Calculated properties

Task: estimate the PBE+D3(BJ) result for trigonal Ge4S7Se (P3m1) (+1% (0001) biaxial strain).
Answer: cell length a 3.468 Å, lattice constant c 22.93 Å, density 4.128 g cm⁻³, average distance from each atom to its closest neighbor 2.441 Å, shortest bond length from S to its first coordination sphere 2.432 Å and maximum distance from S to its first-shell neighbors 2.436 Å

Q: What does DFT (PBEsol) give for trigonal mercury zinc sulfide (HgZnS2) (P3m1)?
A: The cell length a is 3.948 Å, the lattice constant c is 6.580 Å, the density is 6.173 g cm⁻³, the average distance from each atom to its closest neighbor is 2.378 Å, the shortest bond length from Zn to its first coordination sphere is 2.311 Å and the maximum distance from Zn to its first-shell neighbors is 2.382 Å.

Q: What does DFT (PBEsol) give for tetragonal GeBiSbS4 (I-4m2) (under an applied pressure of 2 GPa)?
A: The cell length a is 5.435 Å, the lattice constant c is 10.63 Å, the density is 5.624 g cm⁻³, the average distance from each atom to its closest neighbor is 2.673 Å, the shortest bond length from Bi to its first coordination sphere is 2.718 Å and the maximum distance from Bi to its first-shell neighbors is 2.769 Å.

Q: What does r2SCAN meta-GGA give for orthorhombic PbSi3C2Ge2 (Cmm2)?
A: The cell length a is 6.348 Å, the lattice constant b is 7.907 Å, the lattice constant c is 5.372 Å, the density is 5.675 g cm⁻³ and the average distance from each atom to its closest neighbor is 2.106 Å.

Task: estimate the r2SCAN meta-GGA result for orthorhombic intermetallic Ta3Mo5 (Pmmm).
Answer: cell length a 3.208 Å, lattice constant b 4.497 Å, lattice constant c 9.130 Å, density 12.89 g cm⁻³, average distance from each atom to its closest neighbor 2.753 Å and shortest bond length from Ta to its first coordination sphere 2.737 Å

Task: estimate the DFT (PBEsol) result for Ba4ScSbTa2O12 (P4/mmm) (-2% uniaxial strain along [110]).
Answer: cell length a 5.792 Å, lattice constant c 8.415 Å, density 7.473 g cm⁻³, average distance from each atom to its closest neighbor 2.167 Å, shortest bond length from Sc to its first coordination sphere 1.970 Å and maximum distance from Sc to its first-shell neighbors 2.241 Å

Task: estimate the DFT (PBEsol) result for tetragonal silver copper gallium selenide (AgCuGa2Se4) (I-4) (+1% (001) biaxial strain).
Answer: cell length a 5.797 Å, lattice constant c 11.05 Å, density 5.604 g cm⁻³, average distance from each atom to its closest neighbor 2.443 Å, shortest bond length from Ga to its first coordination sphere 2.440 Å and maximum distance from Ga to its first-shell neighbors 2.456 Å

Task: estimate the DFT-LDA result for Mg2ZnO3 (P-3m1) (+1.2% biaxial strain in the (0001) plane).
Answer: cell length a 2.998 Å, lattice constant c 7.174 Å, density 4.816 g cm⁻³, average distance from each atom to its closest neighbor 2.095 Å, shortest bond length from Mg to its first coordination sphere 2.087 Å and maximum distance from Mg to its first-shell neighbors 2.103 Å

Task: estimate the DFT (PBE) result for a sheet of Sb3InSe2Te4 (+1.5% uniaxial strain in its plane, at right angles to a shortest lattice vector).
Answer: cell length a 4.206 Å, lattice constant b 7.459 Å, average distance from each atom to its closest neighbor 2.917 Å, vertical height h between the lowest and highest atoms 6.980 Å, shortest bond length from Sb to its first coordination sphere 2.880 Å and maximum distance from Sb to its first-shell neighbors 3.243 Å

Task: estimate the DFT (PBEsol) result for monoclinic LuScTaNbO8 (P2) (+1.5% (010) biaxial strain).
Answer: cell length a 4.985 Å, lattice constant b 5.592 Å, lattice constant c 5.224 Å, density 7.097 g cm⁻³, average distance from each atom to its closest neighbor 1.968 Å and shortest bond length from Lu to its first coordination sphere 2.159 Å

Task: estimate the DFT (PBE) result for OsFeNi6 (C2/m) (-1.5% biaxial strain in the (001) plane).
Answer: cell length a 7.928 Å, lattice constant b 3.500 Å, lattice constant c 7.213 Å, density 11.06 g cm⁻³, average distance from each atom to its closest neighbor 2.492 Å and shortest bond length from Os to its first coordination sphere 2.498 Å

Q: What does DFT (PBEsol) give for tetragonal Sn2GeSi (P-4m2) (+0.5% (001) biaxial strain)?
A: The cell length a is 4.306 Å, the lattice constant c is 6.012 Å, the density is 5.037 g cm⁻³, the average distance from each atom to its closest neighbor is 2.618 Å, the shortest bond length from Sn to its first coordination sphere is 2.611 Å and the maximum distance from Sn to its first-shell neighbors is 2.641 Å.

Q: What does DFT (PBE) give for orthorhombic TiNiGeSi (Pmn2_1)?
A: The cell length a is 3.873 Å, the lattice constant b is 5.661 Å, the lattice constant c is 5.097 Å, the density is 6.161 g cm⁻³, the average distance from each atom to its closest neighbor is 2.434 Å and the shortest bond length from Si to its first coordination sphere is 2.347 Å.

Task: estimate the DFT (PBE) result for tetragonal intermetallic MnFeNi6 (P4/mmm) (+0.75% (001) biaxial strain).
Answer: cell length a 3.586 Å, lattice constant c 7.048 Å, density 8.482 g cm⁻³, average distance from each atom to its closest neighbor 2.503 Å, shortest bond length from Ni to its first coordination sphere 2.492 Å and maximum distance from Ni to its first-shell neighbors 2.536 Å

Q: What does r2SCAN meta-GGA give for orthorhombic zirconium titanium nitride (ZrTi3N4) (Cmmm)?
A: The cell length a is 6.154 Å, the lattice constant b is 12.29 Å, the lattice constant c is 4.345 Å, the density is 5.882 g cm⁻³, the average distance from each atom to its closest neighbor is 2.139 Å and the shortest bond length from Zr to its first coordination sphere is 2.164 Å.

Q: What does DFT (PBEsol) give for tetragonal yttrium scandium aluminum nitride (YSc4AlN6) (P4mm)?
A: The cell length a is 3.192 Å, the lattice constant c is 13.45 Å, the density is 4.602 g cm⁻³ and the average distance from each atom to its closest neighbor is 2.146 Å.

Task: estimate the DFT (PBEsol) result for tetragonal potassium cadmium mercury bromide (K2CdHgBr6) (P4/mmm) (under an applied pressure of 4.5 GPa).
Answer: cell length a 5.255 Å, lattice constant c 10.58 Å, density 4.948 g cm⁻³ and average distance from each atom to its closest neighbor 2.833 Å

Task: estimate the DFT (PBE) result for orthorhombic intermetallic SrNi3Tl3 (Pmmn).
Answer: cell length a 4.217 Å, lattice constant b 7.858 Å and lattice constant c 8.807 Å

Task: estimate the DFT (PBE) result for cubic thulium nickel sulfide (Tm2NiS4) (Fd-3m).
Answer: cell length a 10.75 Å

Q: What does DFT (PBE) give for monoclinic Sn5Ge3Si2 (Cm)?
A: The cell length a is 14.39 Å, the lattice constant b is 4.358 Å, the lattice constant c is 10.64 Å, the density is 4.955 g cm⁻³, the average distance from each atom to its closest neighbor is 2.595 Å and the lattice parameter β (conventional cell) is 119.4 °.

Q: What does DFT (PBE) give for hexagonal lithium nickel niobium oxide (Li2Ni3NbO8) (P6_3mc)?
A: The cell length a is 5.820 Å, the lattice constant c is 9.552 Å, the density is 4.870 g cm⁻³, the average distance from each atom to its closest neighbor is 1.900 Å, the shortest bond length from Ni to its first coordination sphere is 1.888 Å and the maximum distance from Ni to its first-shell neighbors is 2.060 Å.

Task: estimate the DFT (PBEsol) result for tetragonal magnesium zinc oxide (MgZn4O5) (I-4m2).
Answer: cell length a 3.235 Å, lattice constant c 22.64 Å, density 5.128 g cm⁻³, average distance from each atom to its closest neighbor 1.972 Å, shortest bond length from O to its first coordination sphere 1.966 Å and maximum distance from O to its first-shell neighbors 1.979 Å

Q: What does PBE+U give for triclinic AgMnPO4 (P-1)?
A: The cell length a is 5.983 Å, the lattice constant b is 6.654 Å and the lattice constant c is 9.813 Å.
In the lab, it shows a = 5.695 Å (single crystal, single-crystal X-ray diffraction, on the paper's own axes).

Q: What does DFT (PBE) give for tetragonal intermetallic MnZn3 (P4/mmm)?
A: The cell length a is 3.878 Å, the lattice constant c is 3.663 Å, the density is 7.569 g cm⁻³, the average distance from each atom to its closest neighbor is 2.667 Å, the shortest bond length from Zn to its first coordination sphere is 2.667 Å and the maximum distance from Zn to its first-shell neighbors is 2.742 Å.